DFT results

Sc2InGa2N5 [C2/m], on the lattice of Sc2InAl2N5 by HISS => calculated Eg (direct) 3.947 eV
HfZr2C3 [P3m1], -1.6% (0001) biaxial strain by HSE06 hybrid DFT => calculated Eg (direct) 0.864 eV, strain energy per atom 6.813 meV per atom, mean in-plane stress σ∥ (positive = tensile) -4.303 GPa
chalcopyrite MgSiP2, ε = +2% along [110], all other strain components zero by TASK => calculated Eg (direct) 2.161 eV [measured: unstrained MgSiP2 (chalcopyrite, I-42d): band gap = 2.34 eV (UV-vis-NIR transmittance)]
Mg3CdO4 [Cmmm], at 15 GPa by AM05 => calculated Eg (direct) 2.951 eV
Ca4NAsTe [Cmcm] by HSE06 hybrid DFT => calculated Eg (direct) 1.861 eV
CsRbThGeS4 [P2/m] by B1WC => calculated Eg (direct) 2.870 eV
Ba2SeH2 [I4/mmm], -1% (100) biaxial strain by HSE06 hybrid DFT => calculated Eg (direct) 2.943 eV, strain energy per atom 1.277 meV per atom, mean in-plane stress σ∥ (positive = tensile) -0.860 GPa
CsScS2O8 [P-3m1] by HSE06 hybrid DFT => calculated Eg (direct) 6.261 eV
Mg2ZnN2 [I4/mmm], at 8 gigapascals by LC-ωPBE => calculated Eg (direct) 6.192 eV
Be2Zn3Se4Te [R3m], -1% biaxial strain in the (11-20) plane by EV93 => calculated Eg (direct) 2.143 eV
TaGaSeCl4 [C2], under uniaxial strain of -3% in the [100] direction by GLLB-SC => calculated Eg (direct) 2.674 eV
ZnCdHg2Te4 [P-42m] by HISS => calculated Eg (direct) 1.106 eV
Ga2PSb [Cm] by GW (G0W0 from HSE06) => calculated Eg (direct) 1.399 eV
Cd3HgZn3Se7 [R3m] by SCAN+rVV10 => calculated Eg (direct) 0.404 eV
Na3PS4 [Pmn21] by HSEsol => calculated Eg (direct) 3.916 eV [measured: Na3PS4 (P-421c): band gap = 4.05 eV (powder, UV-vis diffuse reflectance)]
MgHfN2 [R-3m], ε = -1.5% along [0001], all other strain components zero by DD-PBE0 => calculated Eg (direct) 3.246 eV
CaIn2SnO6 [R3], +0.75% (10-10) biaxial strain by DFT (PBEsol) => calculated Eg (direct) 1.805 eV
LiY2AuO2Te2 [P-4m2], +2.4% uniaxial strain along [100] by HISS => calculated Eg (direct) 2.312 eV, strain energy per atom 4.256 meV per atom, σ_uniaxial (tensile > 0) 2.857 GPa
AgCdPO4 [I-4] by GW (G0W0 from r2SCAN) => calculated Eg (direct) 4.376 eV
Cs4Na2Li2TeSe3 [Fmm2] by HSE06 hybrid DFT => calculated Eg (direct) 3.129 eV
Cs2AgRhF6 [Fm-3m] by HSE06 hybrid DFT => calculated Eg (direct) 3.828 eV
Mg2Al2S3Te2 [P-3m1], -2.4% biaxial strain in the (0001) plane by HSE06+D3 => calculated Eg (direct) 3.735 eV, strain energy per atom 10.71 meV per atom, mean in-plane stress σ∥ (positive = tensile) -3.068 GPa
MgBi2O6 [P42/mnm], -1% biaxial strain in the (001) plane by CAM-B3LYP => calculated Eg (direct) 4.035 eV [measured: unstrained MgBi2O6 (P42/mnm): optical gap = 1.61 eV (diffuse reflectance)]
InGaTe3 [Cmc21], ε = +4.5% along [100], all other strain components zero by r2SCAN+rVV10 => calculated Eg (direct) 0.771 eV
Zn4SeS2Te [I-4], +1% biaxial strain in the (100) plane by HISS => calculated Eg (direct) 2.978 eV
MgAl2O4 spinel [Fd-3m], -1.5% uniaxial strain along [111] by HSE06 hybrid DFT => calculated Eg (direct) 7.211 eV
LuHfSbO6 [P312] by HSE06 hybrid DFT => calculated Eg (direct) 4.982 eV
Cu2CdSiSe4 [Pmn21] by LDA+U => calculated Eg (direct) 0.615 eV
Na2CN2 [C2/m] by mBJ => calculated Eg (direct) 5.881 eV
AlPSiS [P3m1] by vdW-DF3-opt1 => calculated Eg (direct) 1.933 eV
TiAs2S6 [R3], +1.5% (0001) biaxial strain by HSE06+D3 => calculated Eg (direct) 2.390 eV, strain energy per atom 2.315 meV per atom, mean in-plane stress σ∥ (positive = tensile) 1.284 GPa
FrRb2Ag3As2 [R-3m] by LAK => calculated Eg (direct) 1.719 eV